Simulation summary

* NbMoO5 (Amm2, No. 38), same cell size and shape as VMoO5: PBEsol calculated E_gap 0.0 eV
* gamma-titanium aluminide (P4/mmm, No. 123): vdW-DF-cx cell volume per atom 16 Å³/atom
* ordered CoGe0.25Si0.75 (R3, No. 146): PBEsol cell volume per atom 11 Å³/atom
* MnFeCo2Pt2Ni2 (P4/mmm), +2.4% biaxial strain in the (001) plane: PBE perpendicular strain ε_⊥ along the (001) normal -3.221 %
* ordered PbS0.25Se0.75 (Pmm2, No. 25): PBE (remark: doubtful: it includes the strain energy of another functional's geometry) ΔH_f -0.5 eV atom⁻¹
* orthorhombic cesium lead bromide: LAK hole conductivity effective mass (directional harmonic mean) 1.610 m_0; vs experiment: hole mass = 0.24 m_e (single crystal, angle-resolved photoelectron spectroscopy)
* Ge3Sb4 (P31c, No. 159): PBEsol cell volume per atom 30 Å³/atom
* indium phosphide (R-3m, No. 166), at a pressure of 12 GPa: GW (G₀W₀@PBE) calculated E_gap 0.8 eV; vs experiment: InP (phase not stated): band gap = 1.35 eV (p-type layer)